Calculated properties

When wurtzite AlN in P63mc (+2.4% shear strain between [0001] and [11-20]) is calculated with LDA, the electron band mass is 0.32 m0.
When LaTaO2S2 in R-3m is calculated with SevenNet-0 (machine-learned potential) (remark: without LO-TO splitting), the highest phonon wavenumber at q = 0 (without LO–TO splitting) is 649 1/cm.
We ran PBE+U on CaCoCO4 in Ccc2 and found that its largest local magnetic moment (spin contribution) is 2.600 Bohr magnetons.
When ordered Si0.25Ge0.75 in P-4m2 is calculated with PET-OMAD-S (machine-learned potential), the lowest ω_opt(Γ) (< 0 if imaginary) is 83.70 1/cm.
When cubic perovskite SrZrO3 is calculated with rev-vdW-DF2, the Hill shear modulus is 94.92 GPa, the Young's modulus (Voigt–Reuss–Hill average) is 237.5 GPa, the C11 is 330.6 GPa, the C12 is 73.23 GPa and the C44 is 77.30 GPa. Measurements on SrZrO3 (perovskite, Pnma) find a Young's modulus of 170 GPa.
We ran PET-OMat-S (machine-learned potential) on Zr5Si3 in I4/mcm and found that its atomic volume is 19.2 Å3/atom. Experiment gives Zr5Si3 (P63/mcm) a volume of 18.71 Å³/atom (diffraction).
When PtNi4Zn5 in C2/m (+3% axial strain along [100] at fixed cross-section) is calculated with PBE, the theoretical E_g is 0.00 eV.
We ran LDA on Ga2AlB3N6 in R3 (3 GPa) and found that its directionally averaged hole effective mass (harmonic mean) is 1.130 m0.
When Mn3Co6Ga2Ge in P-3m1 is calculated with PBEsol, the magnetic moment is 1.09 μ_B/atom.
When Ti2Ni in Fd-3m (6 GPa) is calculated with PBEsol (remark: doubtful: the cell may not be fully relaxed), the atomic volume is 13.9 Å3/atom. In experiments on Ti2Ni (Fd-3m) at ambient pressure, the volume is 15.11 Å³/atom (diffraction).
We ran r2SCAN on Sc2InN3 in P4/mmm (under uniaxial strain of +1.5% in the [001] direction) and found that its E(ε) − E(0) is 2.161 meV per atom and its uniaxial stress (+ tensile, − compressive) is 3.797 GPa.
We ran HSE06@PBE on zinc-blende BAs and found that its theoretical minimum direct band gap is 4.067 eV. As measured, BAs (F-43m) has a smallest direct gap of 4.12 eV (298 K, ellipsometry).